First-principles data

Formula	Symmetry	System	Method	Remark	Volume per atom [A^3/atom]	measured
CrAs2	Pnn2	at 2.5 GPa	DFT (r2SCAN)	-	17.3	-
C18H14O2S2	No. 2	-	r2SCAN+D3(BJ)	-	10.2	volume = 10.94 Å³/atom (293 K, diffraction)
La3AuO6	No. 10	-	SevenNet-0+D3(BJ) (machine-learned potential)	-	15.4	-
Mg3Zn3Se5Te	No. 156	-	PET-OMat-S (machine-learned potential)	-	26.3	-
MnAg2Sn	No. 225	-	DFT (LDA)	-	16.9	-
FrHgCu2S2	No. 12	-	DFT-PBEsol	-	28.1	-
SrMnGa	No. 129	-	SevenNet-0 (machine-learned potential)	-	25.0	-
CdGa2PbAs4	No. 121	-	DFT-PBEsol	-	26.0	-
LuAuSi	No. 187	+0.75% [0001] uniaxial strain	MS0	-	18.5	unstrained LuAuSi (P-6m2): volume = 18.79 Å³/atom (diffraction)
CuAgCdSiSe2Te2	C2	-	DFT (r2SCAN)	-	26.8	-
WAl4	No. 87	-	mBEEF	-	14.9	-
LuVPO	No. 51	(100) plane strained biaxially by -1%	DFT (r2SCAN)	-	16.7	-
Ni5CoPd3Pt	No. 25	-	EAM (force field)	-	12.6	-
Bi2Al2Te3S3	Pm	-	rVV10	-	27.7	-
La3Pd4Cu4	Immm	+1% uniaxial strain along [100]	DFT (r2SCAN)	-	19.5	-
AgLiWO4	I-4	-	PBE0	-	16.3	-
SbNi8CuSn2	No. 156	-	PET-OMat-S (machine-learned potential)	-	13.1	-
brownmillerite-type Sr2In2O5	-	-1.5% [010] uniaxial strain	SevenNet-0 (machine-learned potential)	-	16.1	unstrained Sr2In2O5 (Ima2): volume = 15.46 Å³/atom (diffraction)
YIrFeB2	I-4m2	-	DFT (r2SCAN)	-	13.3	-
silicon dioxide (SiO2)	No. 14	-	non-SCC DFTB (tight binding)	-	15.2	SiO2 (P3121): volume = 12.62 Å³/atom (diffraction)
Sr3Ga2As4	No. 12	+0.5% [010] uniaxial strain	DFT-PBEsol	-	25.8	-
Ta4AuHgC2	P-6m2	-	DFT-PBEsol	-	14.8	-
RuFeP4	No. 10	(001) plane strained biaxially by +1%	DFT-PBEsol	-	13.5	-
CdZnSSe	No. 186	-	Stillinger-Weber (force field)	-	23.8	-
Mg2Pb3GeSn2Se8	C2/m	-	DFT (r2SCAN)	-	26.0	-
MgPb4SSe4	I4/m	+0.5% biaxial strain in the (001) plane	hybrid DFT (HSE06)	-	27.5	-
Ti4CoCu8Al3	P4/mmm	at 4 GPa	hybrid DFT (HSE06)	doubtful: the cell isn't fully relaxed	13.3	-
VFeCoRh	No. 47	-	DFT-PBEsol	-	11.6	-
Al3Te2Se2	No. 12	(100) plane strained biaxially by +1.5%	PBEsol+D4	-	22.7	-
MnGa2	No. 123	-	DFT (LDA)	-	14.7	-
NbWCr4	No. 51	-	PET-OMat-S (machine-learned potential)	-	13.5	-
KReF6	No. 166	-	SevenNet-l3i5 (machine-learned potential)	-	16.7	-